{"compound": "hexagonal LiO", "space_group": "P63/mmc", "system": "S substituting for O, 1 in 16", "method": "PBE+D3(BJ)", "computed largest gap near E_F [eV]": 1.393, "computed gap between the highest occupied and lowest unoccupied levels [eV]": 1.393, "experiment": "undoped LiO (P63/mmc): optical gap = 3.0 eV (powder, 295 K, UV/Vis diffuse reflectance)"}
{"compound": "gamma-TeO2", "space_group": "P212121", "method": "SevenNet-0+D3(BJ) (machine-learned potential)", "heat of formation [eV per atom]": -1.12, "experiment": "TeO2 (P41212): formation enthalpy = -77.69 kcal/mol (298 K)"}
{"compound": "HfSTe", "space_group": "P3m1", "system": "neutral S-on-Te antisite, 27-atom cell, from the pure elements", "method": "PET-MAD-S 1.6 (machine-learned potential)", "remark": "doubtful: it includes the strain energy of another functional's geometry", "ΔE_f [eV]": -1.47}
{"compound": "ZnO", "space_group": "P42/mnm", "system": "(110) surface, 9.8 Å film", "method": "r2SCAN", "VBM depth below vacuum [eV]": 6.00, "experiment": "ZnO (P63mc): ionisation energy = 7.92 eV"}
{"compound": "(11-20)-oriented HfNbAlC surface", "space_group": "#164", "system": "4.8 Å film", "method": "PBE", "WF [eV]": 3.71}
{"compound": "GeTe", "system": "slab model of the (11-20) surface, about 8 Å thick, with Pb for the outermost Ge", "method": "LDA", "VBM depth below vacuum [eV]": 4.53}
{"compound": "(110)-oriented L21 Ru₂TiSn surface", "system": "8.8 Å film", "method": "PET-OMAD-S (machine-learned potential)", "γ_surf [J m-2]": 2.17}
{"compound": "InSb", "system": "slab model of the (110) surface, about 9 Å thick", "method": "PBE+D3", "CBM depth below vacuum [eV]": 3.86}
{"compound": "Cs₂PtCl₃F₃", "space_group": "#42", "system": "neutral Cl on the Pt site, 36-atom cell, from the pure elements", "method": "PET-OMat-S (machine-learned potential)", "remark": "doubtful: the cell's symmetry or starting geometry may have kept it from a lower structure", "ΔE_f [eV]": 4.95}
{"compound": "(11-20)-oriented ordered SnS₀.₅Se₀.₅ surface", "space_group": "#166", "system": "8.3 Å film", "method": "PBE", "VBM depth below vacuum [eV]": 4.68}
{"compound": "(11-20)-oriented NiCu surface", "space_group": "#187", "system": "8.6 Å film", "method": "PBEsol", "average nearest-neighbour interatomic distance [Å]": 2.395, "distance between the top and bottom atomic planes of the slab [Å]": 7.366, "shortest interatomic distance [Å]": 2.338}
{"compound": "AuAgI2", "space_group": "R3m", "system": "(11-20) surface, 4.6 Å film", "method": "PBEsol", "VBM depth below vacuum [eV]": 4.97}